Calculations on ordered In0.5Ga0.5Te in P63mc, no. 186 with DFT (LDA) yield a V/N of 30.9 Å3/atom.
Calculations on hexagonal gallium monophosphide with MACE-MPA-0 (machine-learned potential) yield a V/N of 21.0 Å3/atom. Experimentally, GaP (F-43m) has a volume of 20.24 Å³/atom (diffraction).
With DFT-PBEsol, we obtain for MnP-type iron monoarsenide a V/N of 12.9 Å3/atom. When it is measured, the volume is 13.81 Å³/atom (diffraction).
Calculations on MnZn4S5 in P3m1 with DFT-PBE yield a V/N of 20.5 Å3/atom.